TaInS2 [P63/mmc]
functional: GGA-PBE
remark: without LO-TO splitting
highest Γ-point phonon frequency: 383 1/cm

VCdO3 [P4mm], with the lattice vectors of PbVO3
functional: GGA-PBE
net magnetic moment μ: 0.17 μB per atom
experimental value: VCdO3 (Pnma): net moment = 0.2 μB/atom (roughly, at 2 K, by SQUID magnetometry, on a polycrystal)

beta-cristobalite-type GeO2 [I-42d]
functional: PET-MAD-S 1.6+D3(BJ) (machine-learned potential)
mean atomic volume: 15.6 Å3/atom
experimental value: GeO2 (P42/mnm): volume = 9.23 Å³/atom (diffraction)

ordered InP0.5As0.5 [Ima2]
functional: GFN1-xTB (tight binding)
bulk modulus K: 60 GPa

ordered Ga0.5Al0.5N [Cm]
functional: GGA-PBEsol
hole effective mass m_h* harmonically averaged over directions: 0.574 m₀

Cu2S [Pn-3m]
functional: GGA-PBEsol
electron band mass: 0.20 m₀

ordered Cd0.5Zn0.5GeO3 [R3]
functional: MACE-MPA-0 (machine-learned potential)
remark: without LO-TO splitting
highest Γ-point phonon frequency: 648 1/cm

AlGaInSb3 [Imm2], +1% equibiaxial strain in (100)
functional: PET-OMat-S (machine-learned potential)
mean atomic volume: 32.6 Å3/atom

Pt2CsSe3 [R-3m], at a pressure of 2 GPa
functional: GGA-PBE
calculated direct band gap: 0.954 eV

NbTiGeSi3 [C2], [100] axis strained uniaxially by +1%
functional: GGA-PBEsol
mean atomic volume: 14.6 Å3/atom

ZnBe3S2Se2 [P3m1]
functional: GGA-PBEsol
electron band mass: 0.49 m₀

MoZrN2 [P-3m1], ordered, space group P-3m1, 25% unlike pairs
functional: r²SCAN
calculated band gap: 0.00 eV

ZnMn2O4 [I41/amd], +2.4% uniaxial strain along [001]
functional: GGA-PBE
remark: not the ground state
net magnetic moment μ: 1.14 μB per atom

Zn3Cd3Se2Te4 [P3m1]
functional: PBE+D3(BJ)
remark: doubtful: it includes the strain energy of another functional's geometry
E_form: -0.49 eV per atom

HfZr2Nb2O10 [R-3m], -2% biaxial strain in the (0001) plane
functional: SevenNet-0 (machine-learned potential)
mean atomic volume: 10.8 Å3/atom

Co2MoNbSi2 [Pmn21]
functional: GGA-PBEsol
mean atomic volume: 12.7 Å3/atom

InMgLa6C2 [P4/mmm]
functional: GGA-PBEsol
ρ: 5.925 g cm⁻³
average nearest-neighbor distance: 2.804 angstrom
cell parameter a: 5.189 angstrom
lattice constant c: 10.38 angstrom
average distance from the Mg site to its 12 nearest neighbors: 3.693 angstrom

WSeTe [P-6m2]
functional: PBE+D3(BJ)
remark: doubtful
electron band mass: 0.46 m₀

PtCo3RuSi10 [Imm2]
functional: GGA-PBEsol
mean atomic volume: 13.6 Å3/atom

Al2YLuO6 [P4/mmm], at a pressure of 6 GPa
functional: PET-OMat-S (machine-learned potential)
mean atomic volume: 9.8 Å3/atom

ordered YSc0.5In0.5N2 [P2/m], -2.4% equibiaxial strain in (001)
functional: HSE
calculated direct band gap: 1.731 eV

HfVO4 [P21], spins ferromagnetic
functional: LDA+U
maximum site-projected spin moment: 1.044 Bohr magnetons

ordered AlP0.5As0.5 [R3m], [1-100] axis strained uniaxially by -1.5%
functional: GGA-PBEsol
remark: without LO-TO splitting
highest Γ-point phonon frequency: 419 1/cm

In2TeSe, sheet, +1.5% biaxial strain in its plane
functional: GGA-PBEsol
E_strain: 2.987 meV per atom
avg. in-plane σ_2D (tension > 0): 0.861 N/m